First-principles data

Within r2SCAN+D4, triclinic Se8IBr in P1, triclinic is found to have a V/N of 30 A^3/atom.

rhombohedral Sr3Nb2O8 (strontium niobium oxide) in R-3m, rhombohedral was studied in HSE06 hybrid DFT, where its V/N equals 16 A^3/atom.

Within r2SCANh, orthorhombic cadmium metaborate (CdB2O4) in Pca21, orthorhombic is found to have a V/N of 11 A^3/atom.

Within r2SCAN+D4, triclinic I3Cl in P-1, triclinic is found to have a V/N of 40 A^3/atom.

CsCoTe2 in P-1 was studied in r2SCAN+rVV10, where its V/N equals 36 A^3/atom.

K2TiP2 in Ibam was studied in r2SCAN meta-GGA, where its V/N equals 29 A^3/atom.

Mn6FeIrGe in Pmn21 was studied in r2SCAN meta-GGA, where its V/N equals 14 A^3/atom.

Within r2SCAN meta-GGA, orthorhombic KNaCd2P2 (potassium sodium cadmium phosphide) in Pnnm, orthorhombic is found to have a V/N of 26 A^3/atom.

rhombohedral Ca2LaH7 (calcium lanthanum hydride) in R3m, rhombohedral was studied in r2SCANh, where its V/N equals 13 A^3/atom.

Within r2SCAN meta-GGA, Na2CuFeO4 in P21/m is found to have a V/N of 10 A^3/atom.

Within r2SCAN meta-GGA, tetragonal K2CuAgC4 (potassium copper silver carbide) in P42/mnm, tetragonal is found to have a V/N of 24 A^3/atom.

SrF2 in Pnma was studied in r2SCAN+rVV10, where its V/N equals 14 A^3/atom. Experiment gives SrF2 (Fm-3m) a volume of 15.54 Å³/atom (diffraction).

NaAlH4 in I41/a was studied in HSE06 hybrid DFT, where its V/N equals 11 A^3/atom. When it is measured, the volume is 11.92 Å³/atom (diffraction).

tetragonal K-Pt-Au compound K4PtAu2 in I-42d, tetragonal was studied in r2SCAN meta-GGA, where its V/N equals 33 A^3/atom.

hexagonal BaIn2As2 (barium indium arsenide) in P63/mmc, hexagonal was studied in GGA-PBE, where its V/N equals 31 A^3/atom.

Within r2SCAN meta-GGA, CaAu3Al2 in P6/mmm is found to have a V/N of 19 A^3/atom.

orthorhombic Ti-Rh-Ir-Bi compound Ti3RhIr2Bi3 in Imm2, orthorhombic was studied in r2SCAN+rVV10, where its V/N equals 20 A^3/atom.

Within r2SCAN meta-GGA, SrPt3B in Fd-3m (no spin) is found to have a V/N of 19 A^3/atom.

Within r2SCAN meta-GGA, tetragonal U2AsN2 in I4/mmm, tetragonal is found to have a V/N of 17 A^3/atom.

Within r2SCAN meta-GGA, U3O7 in Immm is found to have a V/N of 12 A^3/atom.

Within r2SCAN+rVV10, Na2TiTeO6 in R3 is found to have a V/N of 12 A^3/atom.

tetragonal CaFe2AsP in P4/mmm, tetragonal was studied in GGA-PBEsol, where its V/N equals 15 A^3/atom.

Within r2SCAN meta-GGA, tetragonal Ce-Pt-Al compound CePt2Al2 in P4/nmm, tetragonal is found to have a V/N of 19 A^3/atom.

beta-Y2Si2O7 in C2/m was studied in GGA-PBE, where its V/N equals 13 A^3/atom. As measured, it has a volume of 12.91 Å³/atom (100 K, diffraction).

Within GGA-PBE, BaMo6S8 in R-3 is found to have a V/N of 20 A^3/atom. As measured, it has a volume of 19.54 Å³/atom (177 K, diffraction).

rhombohedral Li3Cr3TiO8 (lithium chromium titanium oxide) in R-3m, rhombohedral was studied in r2SCAN meta-GGA, where its V/N equals 9 A^3/atom.

Si2O3S in C2 was studied in rev-vdW-DF2, where its V/N equals 16 A^3/atom.

monoclinic Cu3CrF12 (copper chromium fluoride) in P21/m, monoclinic was studied in r2SCAN+U, where its V/N equals 12 A^3/atom.

orthorhombic TaGeB in Cmcm, orthorhombic was studied in GGA-PBE, where its V/N equals 13 A^3/atom.

orthorhombic Pd8PtSe (palladium platinum selenide) in Cmmm, orthorhombic was studied in GGA-PBE, where its V/N equals 16 A^3/atom.

orthorhombic CeTa2B6 (cerium tantalum boride) in Immm, orthorhombic (non-spin-polarized) was studied in GGA-PBE, where its V/N equals 11 A^3/atom.

monoclinic VBrCl in Pc, monoclinic was studied in r2SCAN+rVV10, where its V/N equals 23 A^3/atom.